MgCd$_2$Hg$_2$S$_2$Te$_3$ [Cm, #8] by HSE03 -> computed energy band gap 0.78 eV
Ge$_2$SSe [P2$_1$/m, #11], 2D sheet, 4 layers by HSE06@PBE -> computed energy band gap 1.75 eV [measured: bulk Ge2SSe (alloy, Pnma): band gap 1.38 eV (polarised absorption and photoreflectance)]
B1 ScP, (110) slab, 9.3 Å film by r2SCAN -> computed energy band gap 0.00 eV [measured: bulk ScP (Fm-3m): band gap 1.1 eV (p to d gap)]
ScAlN$_2$ [P4/mmm, #123], (110) slab, 10.7 Å film by HSEsol -> computed energy band gap 2.43 eV
ScNbP2Br2 [Pm], sheet, 1 layer by PBE+D3(BJ) -> computed energy band gap 1.08 eV
SnGeS$_2$Se$_2$ [C2/m, #12] by HSE06@PBE -> computed energy band gap 0.82 eV
Nb2O5 [Pmmn], (100) surface, 9.5 Å film by PBE0@PBE -> computed energy band gap 4.73 eV [measured: bulk Nb2O5 (amorphous): band gap 3.4 eV]
GeSi$_2$ [Imm2, #44], (010) slab, 11.7 Å film, hydrogen-capped by r2SCAN -> computed energy band gap 1.18 eV
MgCdS$_2$ [P3m1, #156], (11$\bar{2}$0) slab, 8.2 Å film by LDA -> computed energy band gap 2.32 eV
AlN [F-43m] by r2SCAN -> computed energy band gap 3.91 eV [measured: band gap 5.4 eV (zincblende, 298 K)]
SnPbSeTe [P4/nmm, #129], (100) slab, 4.4 Å film by PBEsol -> computed energy band gap 1.02 eV
CdSnO3 [Pnma], (001) surface, 11.1 Å film by r2SCAN+D3(BJ) -> computed energy band gap 1.07 eV [measured: bulk CdSnO3 (Pnma): band gap 3.0 eV (powder)]
Hf$_5$ZrN$_8$ [I$\bar{4}$, #82] by HSE06@PBE -> computed energy band gap 2.90 eV
Rb4SeS4 [P-43m] by HSE06@PBE -> computed energy band gap 1.87 eV
Ga4As3P [P-43m] by HSE06 -> computed energy band gap 1.37 eV [measured: Ga4As3P (alloy, F-43m): band gap 1.72 eV (film, photoluminescence)]
InN [F-43m] by HSE06 -> computed energy band gap 0.52 eV [measured: band gap 0.61 eV (zincblende, direct)]
In$_2$GaAs$_3$ [I$\bar{4}$m2, #119], (100) slab, 8.4 Å film by HSE03 -> computed energy band gap 1.39 eV
Al2Cu [P-3m1], (11-20) surface, 4.3 Å film by PBEsol -> computed energy band gap 0.00 eV [measured: bulk Al2Cu (Al2Cu type, I4/mcm): band gap 0 eV (a metal, no gap)]
TaTiSi$_2$ [Pmmm, #47] by LDA -> computed energy band gap 0.00 eV
Li$_3$As [P6/mmm, #191], (11$\bar{2}$0) slab, 9.0 Å film by HSE06@PBE -> computed energy band gap 1.72 eV
Ga$_2$AlSb$_3$ [Imm2, #44], (100) slab, 8.7 Å film by HSE06@PBE -> computed energy band gap 1.24 eV
Al5BN6 [P-62m] by vdW-DF-C09 -> computed energy band gap 2.17 eV
Hf$_2$N$_2$Se [P$\bar{3}$m1, #164], (10$\bar{1}$1) slab, 8.4 Å film by PBEsol -> computed energy band gap 0.00 eV
InGa$_2$AlS$_6$ [Cm, #8], 2D sheet, 2 layers by HSE06@PBE (remark: doubtful: the k-points may have missed a band edge, or a crossing of bands) -> computed energy band gap 1.88 eV
MgMnGe [P4/nmm, #129], (100) slab, 5.8 Å film by RPBE -> computed energy band gap 0.00 eV
SnGeO4 [Cmmm], (010) surface, 9.8 Å film by PBEsol -> computed energy band gap 0.94 eV
α-quartz GeO$_2$ [P3$_2$21, #154], (0001) slab, 7.6 Å film by r2SCAN+D3(BJ) -> computed energy band gap 3.23 eV [measured: bulk GeO2 (hexagonal, quartz type, P3121): band gap 6.6 eV]
Li$_2$VAlO$_4$, (100)-oriented film, about 10 Å thick (on the ordered crystal's own axes) by HSE03 -> computed energy band gap 2.65 eV
AgAuSSe [R3m, #160] by LDA -> computed energy band gap 0.00 eV
Hf$_2$CH [R$\bar{3}$m, #166], (10$\bar{1}$0) slab, 4.7 Å film by LDA -> computed energy band gap 0.00 eV
Ti$_2$AgZn [P4/mmm, #123], (110) slab, 4.0 Å film by LDA -> computed energy band gap 0.00 eV
Ga$_2$TeSe [R3m, #160], 2D sheet, 2 layers by HSE06@PBE -> computed energy band gap 1.56 eV [measured: GaTe0.5Se0.5 (alloy, monoclinic, C2/m): band gap 1.8 eV (nanostructure, photoluminescence)]